Simulation summary

Compound & Space group & Case & Functional & Remark & Result & lab value \\
\hline
monoclinic YInSc$_{3}$N$_{5}$ & Cm, No. 8 & - & r²SCAN & doubtful: it includes the strain energy of another functional's geometry & formation energy from the elements -1.68 eV/atom & - \\
Al3InO6 & R3 & neutral O vacancy (4-fold site), 40-atom cell, from the pure elements & SevenNet-l3i5 (machine-learned potential) & - & E$_{form}$ 5.23 eV & - \\
rhombohedral BiInSe$_{3}$ & R3m, No. 160 & 2D form, 2-layer stack & r²SCAN+D4 & - & computed band gap 1.01 eV & BiInSe3 (alloy, R-3m): band gap = 0.85 eV (film, optical) \\
triclinic ordered Zn$_{2}$ZrSi$_{0.5}$Ge$_{0.5}$N$_{4}$ & P1, No. 1 & - & GGA-PBE & - & effective mass of electrons 0.39 m0 & - \\
orthorhombic In$_{2}$Ga$_{4}$P$_{3}$Sb$_{3}$ & Pmm2, No. 25 & cadmium atom occupying an indium lattice site, 1 in every 4 substituted & r²SCAN & - & D(E) averaged from about 0.4 eV below to about 0.4 eV above E$_{F}$ 0.095 states/eV per atom & - \\
orthorhombic Nb$_{2}$WVO$_{8}$ & Cmm2, No. 35 & - & GGA-PBEsol & not the ground state & a 6.729 Å; lattice constant b 6.820 Å; unit-cell parameter c 5.779 Å; mass per unit volume 6.870 g cm⁻³; average nearest-neighbor distance 1.965 Å; shortest interatomic distance 1.904 Å & - \\
ruthenium(0001) slab & - & d$_{slab}$ = 12.9 Å & GGA-PBEsol & - & D(E) averaged from about 0.2 eV below to about 0.2 eV above E$_{F}$ 0.965 states/eV per atom & - \\
rhombohedral ordered Sn$_{0.5}$Ge$_{0.5}$S$_{0.5}$Se$_{0.5}$(11$\bar{2}$0) slab & R3m, No. 160 & d$_{slab}$ = 4.0 Å & HSE06@PBE & - & computed lowest direct bandgap 1.930 eV & - \\
monoclinic AlCu & C2/m, No. 12 & - & r²SCAN & doubtful & D(E) averaged from about 0.4 eV below to about 0.4 eV above E$_{F}$ 0.317 states/eV per atom & - \\
trigonal ordered Ga$_{0.5}$In$_{0.5}$As$_{0.5}$Sb$_{0.5}$(11$\bar{2}$0) slab & P3m1, No. 156 & d$_{slab}$ = 6.6 Å & GGA-PBEsol & - & ionization potential (IP) 4.97 eV & - \\
monoclinic ordered Ge$_{0.75}$Si$_{0.25}$O$_{2}$ & C2, No. 5 & - & SevenNet-0 (machine-learned potential) & - & V/N 15.6 A^3/atom & - \\
SiSe2 & Ibam & neutral Se vacancy, 36-atom cell, Si-rich & DFT-LDA & doubtful: it includes the strain energy of another functional's geometry & E$_{form}$ 1.49 eV & - \\
tetragonal tungsten trisulfide & P4/ncc, No. 130 & 2D form, 1-layer & rev-vdW-DF2 & - & ionization potential (IP) 5.94 eV & - \\
ZrTaSnSe6 & - & sheet & GGA-PBE & - & work function 5.36 eV & - \\
monoclinic MnFeAlGaF$_{10}$ & Cm, No. 8 & - & GGA-PBE & - & formation energy from the elements -2.64 eV/atom & - \\
Hf$_{3}$SSe$_{2}$Te$_{3}$ & - & 2D form & GGA-PBE & - & a 3.846 Å; lattice constant b 19.98 Å; out-of-plane distance between the outermost atoms 3.396 Å & - \\